DFT results

compound	symmetry	case	method	remark	V/N [Å^3/atom]	measured
ZnLiPO4	I-4	-	PBEsol	-	12	ZnLiPO4 (Cc): volume 11.97 Å³/atom (diffraction)
Al3Ni2Sr	P6/mmm	-	AM05	-	17	-
IrCoNb2Zr2Si4	C222	-	BEEF-vdW	-	16	-
ordered Ga0.5Al0.5Sb	P2/m	-	r2SCAN	-	30	-
Rb2CuBi	Cmcm	-	r2SCAN	-	38	-
PdRb2F5	P4/mmm	-	PBEsol	-	19	-
SnCdPb3S5	R3m	-	PET-OMat-S (machine-learned potential)	-	25	-
InZnF5	C2/c	-	r2SCAN	-	13	-
Au4Cr	I4/m	-	PBEsol	not the ground state	16	-
cuprite (Cu2O)	-	-1.5% uniaxial strain along [110]	MS0	-	13	unstrained Cu2O (Pn-3m): volume 12.97 Å³/atom (diffraction)
IrNi7Ta4	C2/m	-	MACE-MPA-0 (machine-learned potential)	-	13	-
In2GaAs3	Cmc21	-	r2SCAN	-	26	-